According to rev-vdW-DF2, SnCl4 (tin chloride) [No. 215] has a volume of 30.5 Å³ per atom.

According to r2SCAN meta-GGA, Li4Cu2SbAs [P-4m2] has a density of 5.08 g/cm³ and a cohesive energy of 2.94 eV/atom.

According to GGA-PBEsol, Na2Mo3As3 (sodium molybdenum arsenide) [No. 187] has a mean linear thermal expansion at 300 K in the full quasi-harmonic approximation by PBEsol of 25.1 10⁻⁶/K, a share of the other modes' expansion at 300 K that stiffening modes cancel, by PBEsol of 0.0 % and an adiabatic warming under pressure at 300 K by PBEsol of 10.3 K/GPa.

At the GGA-PBEsol level, Lu3ScPd4 [Im-3m] (wavelength: 633, thickness: 10) shows a least plasma energy over polarisations of 6.69 eV, a reflectance at 633 nm of 62 %, a plasmonic quality −ε1/ε2 at 633 nm of 0.91, a lightness L* of 74, a redness a* of 9 and a yellowness b* of 19.

At the r²SCAN+rVV10 level, 1T-NbSe2 [P-3m1] shows a volume of 22.0 Å³ per atom. In experiments on NbSe2 (P-6m2), the volume is 22.24 Å³/atom (diffraction).

According to r²SCAN, from the Fermi surface, Zr3Sb [I-4] has a mean plasma frequency of 1.29 eV.

At the r2SCAN meta-GGA level, LiCdInO3 (lithium cadmium indium oxide) [No. 44] shows a density of 6.63 g/cm³, an energy above competing phases of 28 meV/atom and a cohesive energy of 3.95 eV/atom.

At the r²SCAN+rVV10 level, Po2O3(CO3) [Cmc21] (remark: without LO-TO splitting) shows a highest zone-center phonon frequency of 1515 cm⁻¹.